First-principles data

KSeO4 (space group P-1) / DFT (PBEsol) (remark: without LO-TO splitting) / highest optical phonon frequency at Γ 932 cm⁻¹
ZrFeRhGa (space group F-43m), external pressure of 3 GPa / DFT (PBEsol) (remark: without LO-TO splitting) / highest optical phonon frequency at Γ 234 cm⁻¹
MgMn<sub>3</sub>Se<sub>3</sub>Te (space group P3m1) / DFT (r2SCAN) (remark: not the ground state; without LO-TO splitting) / highest optical phonon frequency at Γ 292 cm⁻¹
Ir<sub>3</sub>Ga<sub>2</sub>Al (space group P4/mmm) / DFT (PBEsol) (remark: without LO-TO splitting) / highest optical phonon frequency at Γ 376 cm⁻¹
4H-ZnS (space group P63mc), +2% uniaxial strain along [11-20] / DFT (r2SCAN) (remark: without LO-TO splitting) / highest optical phonon frequency at Γ 338 cm⁻¹; vs experiment: unstrained ZnS (F-43m): highest zone-centre phonon = 277.5 cm⁻¹ (16 K, Raman scattering)
SnZr<sub>3</sub>STe<sub>7</sub> (space group P3m1), biaxially strained by -1.2% in the (0001) plane / rVV10 (remark: without LO-TO splitting) / highest optical phonon frequency at Γ 257 cm⁻¹
ordered Sn<sub>0.5</sub>Ge<sub>0.5</sub> (space group P-6m2) / PET-OMat-S (machine-learned potential) (remark: without LO-TO splitting) / highest optical phonon frequency at Γ 236 cm⁻¹
Mg2PtZn3 (space group R-3m) / PET-OMat-S (machine-learned potential) (remark: without LO-TO splitting) / highest optical phonon frequency at Γ 288 cm⁻¹
BiAcRb2S4 (space group P2/m, no. 10), 4 GPa / DFT (r2SCAN) (remark: without LO-TO splitting) / highest optical phonon frequency at Γ 276 cm⁻¹
rock-salt TlBr (space group Fm-3m) / vdW-DF3-opt1 (remark: without LO-TO splitting) / highest optical phonon frequency at Γ 66 cm⁻¹; vs experiment: TlBr (Pm-3m): zone-centre TO phonon = 43 cm⁻¹ (infrared reflectivity oscillator fit)
Cs<sub>2</sub>SrF<sub>4</sub> (space group I4/mmm), (001) biaxial strain, ε<sub>∥</sub> = +1%, ε<sub>⊥</sub> = 0 / hybrid DFT (HSE06) (remark: without LO-TO splitting) / highest optical phonon frequency at Γ 323 cm⁻¹
Mg<sub>2</sub>In (space group Immm) / PET-OMat-S (machine-learned potential) (remark: without LO-TO splitting) / highest optical phonon frequency at Γ 234 cm⁻¹